First-principles data

RbGa(HPO₃)₂ (space group P3̄m1); DFT-r2SCAN; volume 14 Å³ per atom
Si(SO4)2 (space group P-4); r2SCAN+D4; energy of formation -1.6 eV per atom
Li5AlO4 (space group Pmmn); GW (G0W0@r2SCAN); theoretical band gap 8.4 eV
Sc2Ge2O7 (space group Fd-3m); DFT-r2SCAN; net moment 0.0 μB per atom
30-nm-thick Ca-doped Ga₂₀In₁₆N₃₆; VASP (PBE+U); level above the valence edge 0.4694 eV; barrier to electron capture 0.484 eV; log10 of the SRH lifetime -4.09 s; log10 of the internal quantum efficiency at 10 A/cm² 1.94 %
Sr₂CaTeO₆ (space group R3̄); DFT-PBEsol; volume 14 Å³ per atom [expt.: Sr2CaTeO6 (P21/c): volume 13.91 Å³/atom (diffraction)]
CdO (space group Fm-3m), (100) surface; r2SCAN+rVV10; surface energy 1.0 J/m² [expt.: CdO (Fm-3m): mean surface energy 0.5 J/m² (rough surface enthalpy from heat of dissolution of powder, heat of solution calorimetry)]
erbium nickel silicide (ErNi₂Si₂) (space group I4/mmm), (103) facet; the study of adsorption in BEEF-vdW (on RPBE's structures); spread of the adsorption energy of N over BEEF-vdW's ensemble 0.35 eV
rhombohedral perovskite CsGeCl₃; r2SCAN+rVV10; net moment 0.0 μB per atom
Li₂SiO₃ (space group Cmc2₁); DFT-r2SCAN; density 2.55 g/cm³; energy above competing phases -42 meV/atom; cohesive energy 5.46 eV/atom [expt.: density 2.52 g/cm³]
Li2TiTeO6 (space group R-3); DFT-r2SCAN; net moment 0.0 μB per atom
Al3Sc with 0.8% Ta for Sc; our DFT code (PBE); antiphase boundary energy on the cross-slip plane 379 mJ/m²; change of the lattice constant by the solute -0.112 %
InAs: the InAs(110) surface with 1 O and 2 S added, structure 2c2626; our DFT code (PBEsol); energy from the start -2.86 eV
rock-salt TlCl (space group Fm-3m); DFT-HSE06; theoretical band gap 3.0 eV [expt.: TlCl (Pm-3m): band gap 3.2 eV (single crystal, luminescence excitation spectra)]
Pb5O4I2 (space group C2/m), (001) surface; r2SCAN+rVV10; ionization potential 5.2 eV
FeBrCl (space group P2221); r2SCAN+rVV10; volume 27 Å³ per atom
lithium barium nitride (LiBaN) (space group P6₃/mmc); DFT-PBE; density 5.06 g/cm³; cohesive energy 3.14 eV/atom
Li₂Ce₄N₄S₃ (space group R3̄m); r2SCAN+rVV10; theoretical band gap 1.1 eV
potassium yttrium vanadium oxide (K₃YV₂O₈) (space group P3̄m1); DFT-r2SCAN; density 3.17 g/cm³; energy above competing phases 6 meV/atom; cohesive energy 5.57 eV/atom
ScZrCH (space group P3m1), face: (0 0 1); BEEF-vdW, with faces that a learned potential relaxed and DFT didn't; formation energy of a 5 nm particle, from slabs that a learned potential relaxed and DFT didn't -0.403 eV per atom
Si(111) with 1/3 ML each of H, OH and SH under −2% strain; VASP (PBE) (remark: counted from the hydrogen-terminated face); added surface stress 0.202 N/m
thorium copper arsenide (ThCuAs₂) (space group P4/nmm); DFT-r2SCAN; density 9.15 g/cm³; energy above competing phases 36 meV/atom; cohesive energy 4.80 eV/atom; states at Fermi level 0.27 per eV per atom
praseodymium manganese silicide (PrMnSi) (space group P4/nmm); DFT-r2SCAN; density 5.78 g/cm³
AlGeAsO₆ (space group P312); DFT-r2SCAN; net moment 0.0 μB per atom
MgO: MgO with 2 B and 1 H added, and 3 Mg removed, in charge state −2, structure ce5ae3; our DFT code (PBEsol); energy from the start -3.52 eV
SrIr3B2 (space group P6/mmm); DFT-r2SCAN; net moment 0.0 μB per atom
Tl₃SbO₃ (space group P3̄); DFT-HSE06; theoretical least direct gap 1.75 eV
ZnCd3S2Te2 on GaSb at +0% strain, cation first; HSE06 with PBE spin-orbit shift and PBE potential alignment (remark: positive if it keeps its carrier in the second material); valence band offset 1.22 eV; conduction band offset -0.581 eV
Mn4CoSb4 (space group Pmm2); DFT-r2SCAN; largest atomic moment 3.90 μB; magnetisation 1.06 T; size of the spin polarisation at Fermi level 2 %; lead of parallel spins over the best other order 54.3 meV per magnetic atom
CFI-type SiO2 at 250 K and 1 bar, 10% CF4 in N2, emptied to 0.02 bar; our DFT code (PBE-D4); working capacity 0.203 mmol/g
HgSiF₆ (space group R3̄); DFT-r2SCAN; net moment 0.0 μB per atom
ErCo2Si2 (space group I4/mmm); DFT-r2SCAN (remark: 4f levels left out); theoretical band gap 0.0 eV